V2O2Se (I41md, No. 109), at 1.5 gigapascals
functional: DFT (PBEsol)
mean density of states in a window of roughly ±0.2 eV centred on E_F: 0.850 states/eV per atom
spin polarization near E_F: 20.50 %
largest on-site spin moment: 1.078 μ_B

CuNiAl (Pmmm)
functional: DFT (PBE)
mean density of states in a window of roughly ±0.2 eV centred on E_F: 0.427 states/eV per atom
mean carrier speed at the Fermi energy: 6.272 10⁵ m/s

PtFeSr (Imma, No. 74), uniaxially strained by -1.2% along [100]
functional: DFT (PBE)
mean density of states in a window of roughly ±0.2 eV centred on E_F: 0.699 states/eV per atom
spin polarization near E_F: -54.13 %
largest on-site spin moment: 2.802 μ_B

GaIn2NAs2 (Imm2, No. 44)
functional: SCAN
mean density of states in a window of roughly ±0.2 eV centred on E_F: 0.088 states/eV per atom

CoRhRuTa (Pmmm, No. 47)
functional: DFT-LDA
mean density of states in a window of roughly ±0.2 eV centred on E_F: 0.894 states/eV per atom
mean carrier speed at the Fermi energy: 3.958 10⁵ m/s

TeP2 (P63/mmc)
functional: RPBE
mean density of states in a window of roughly ±0.2 eV centred on E_F: 0.586 states/eV per atom

Co4HfZrSi4 (Cmmm), +1.5% biaxial strain in the (001) plane
functional: DFT (PBE)
remark: doubtful: the k-mesh, or the interpolation on it, may be too coarse
mean density of states in a window of roughly ±0.2 eV centred on E_F: 0.501 states/eV per atom

ordered VSe0.5Te0.5 (C2/m, No. 12)
functional: PW91
mean density of states in a window of roughly ±0.2 eV centred on E_F: 0.966 states/eV per atom
spin polarization near E_F: 54.76 %
largest on-site spin moment: 2.021 μ_B

CuAl (Pm-3m, No. 221), at 8 gigapascals
functional: optB86b-vdW
mean density of states in a window of roughly ±0.2 eV centred on E_F: 0.300 states/eV per atom

Fe2LaSrO6 (P4/mmm, No. 123), spin-unpolarized
functional: DFT-LDA
mean density of states in a window of roughly ±0.2 eV centred on E_F: 1.407 states/eV per atom

Nb2Zr3N5 (R-3m, No. 166), at 3 gigapascals
functional: DFT (PBE)
mean density of states in a window of roughly ±0.2 eV centred on E_F: 0.344 states/eV per atom

PtPdNi2 (P4mm)
functional: DFT (PBE)
mean density of states in a window of roughly ±0.2 eV centred on E_F: 1.369 states/eV per atom
mean carrier speed at the Fermi energy: 2.700 10⁵ m/s
spin polarization near E_F: -60.18 %
largest on-site spin moment: 0.786 μ_B
free-carrier plasma energy averaged over all directions: 5.896 eV
Drude plasma frequency for light polarized in the basal plane: 6.213 eV

Ag2CeP2 (P4/nmm, No. 129)
functional: SCAN
remark: doubtful
mean density of states in a window of roughly ±0.2 eV centred on E_F: 1.464 states/eV per atom
spin polarization near E_F: 85.26 %

HfTiCN (R3m, No. 160), uniaxially strained by +3% along [0001]
functional: DFT (PBEsol)
mean density of states in a window of roughly ±0.2 eV centred on E_F: 0.304 states/eV per atom
mean carrier speed at the Fermi energy: 6.660 10⁵ m/s
energy relative to the unstrained structure: 12.93 meV atom⁻¹
tension-positive uniaxial stress: 12.75 GPa

Ga2InN2As (P3m1, No. 156)
functional: PW91
mean density of states in a window of roughly ±0.2 eV centred on E_F: 0.120 states/eV per atom

ordered Zr0.5Ti0.5N (P-6m2, No. 187), +0.75% (0001) biaxial strain
functional: DFT (PBE)
mean density of states in a window of roughly ±0.2 eV centred on E_F: 0.266 states/eV per atom

HfZr2CN2 (P3m1)
functional: DFT (PBEsol)
mean density of states in a window of roughly ±0.2 eV centred on E_F: 0.292 states/eV per atom

Mo3W2Nb2 (R3m, No. 160), at 10 gigapascals
functional: DFT (PBEsol)
mean density of states in a window of roughly ±0.2 eV centred on E_F: 0.775 states/eV per atom

TiNb (Pm-3m, No. 221)
functional: WC
mean density of states in a window of roughly ±0.2 eV centred on E_F: 1.954 states/eV per atom
mean carrier speed at the Fermi energy: 3.930 10⁵ m/s

Ni3Mn3SbP2 (P-6, No. 174), at the lattice parameters of Mn3Ni3AsP2
functional: r2SCAN meta-GGA
mean density of states in a window of roughly ±0.2 eV centred on E_F: 0.588 states/eV per atom
spin polarization near E_F: -15.64 %
largest on-site spin moment: 2.961 μ_B

B82 InNi2, at 4 gigapascals
functional: DFT-LDA
remark: doubtful: the average over energy may be far from the value at the Fermi level itself, and can even change the other way
mean density of states in a window of roughly ±0.2 eV centred on E_F: 0.642 states/eV per atom

NbVO4 (Cmmm, No. 65), uniaxially strained by -1.2% along [100]
functional: DFT (PBEsol)
mean density of states in a window of roughly ±0.2 eV centred on E_F: 0.609 states/eV per atom
spin polarization near E_F: 84.18 %
largest on-site spin moment: 1.502 μ_B
energy relative to the unstrained structure: 2.555 meV atom⁻¹
tension-positive uniaxial stress: -5.473 GPa

ordered Nb0.5Ta0.5C (P4/mmm, No. 123)
functional: r2SCAN+rVV10
mean density of states in a window of roughly ±0.2 eV centred on E_F: 0.318 states/eV per atom
mean carrier speed at the Fermi energy: 9.005 10⁵ m/s

GaSc (Pm-3m, No. 221)
functional: WC
mean density of states in a window of roughly ±0.2 eV centred on E_F: 0.476 states/eV per atom
mean carrier speed at the Fermi energy: 4.043 10⁵ m/s

NbAs2 (C2/m, No. 12)
functional: vdW-DF-C09
remark: doubtful
mean density of states in a window of roughly ±0.2 eV centred on E_F: 0.091 states/eV per atom

WVCP (R3m, No. 160)
functional: r2SCAN+rVV10
mean density of states in a window of roughly ±0.2 eV centred on E_F: 0.495 states/eV per atom
mean carrier speed at the Fermi energy: 3.621 10⁵ m/s

zinc-blende GaBi (F-43m), +1% uniaxial strain along [110], other dimensions held
functional: DFT (PBEsol)
mean density of states in a window of roughly ±0.2 eV centred on E_F: 0.101 states/eV per atom
energy relative to the unstrained structure: 0.595 meV atom⁻¹
tension-positive uniaxial stress: 0.713 GPa

NiAg2GeO4 (Pmm2, No. 25)
functional: PBE+U
mean density of states in a window of roughly ±0.2 eV centred on E_F: 0.244 states/eV per atom
spin polarization near E_F: 39.83 %
largest on-site spin moment: 1.531 μ_B

cubic perovskite RuSrO3
functional: DFT-LDA
mean density of states in a window of roughly ±0.2 eV centred on E_F: 0.892 states/eV per atom
spin polarization near E_F: 8.23 %
largest on-site spin moment: 0.457 μ_B
measured: RuSrO3 (Pnma): ordered moment 1.4 μB (for Ru, at a low temperature, by neutron diffraction, on a powder)

MnNi (R-3m, No. 166)
functional: WC
mean density of states in a window of roughly ±0.2 eV centred on E_F: 1.570 states/eV per atom
mean carrier speed at the Fermi energy: 2.932 10⁵ m/s

PdTe2 (P-3m1, No. 164), at 6 gigapascals
functional: DFT (PBEsol)
mean density of states in a window of roughly ±0.2 eV centred on E_F: 0.454 states/eV per atom
mean carrier speed at the Fermi energy: 7.182 10⁵ m/s

NbHf5 (Pmm2, No. 25)
functional: DFT (PBEsol)
mean density of states in a window of roughly ±0.2 eV centred on E_F: 0.895 states/eV per atom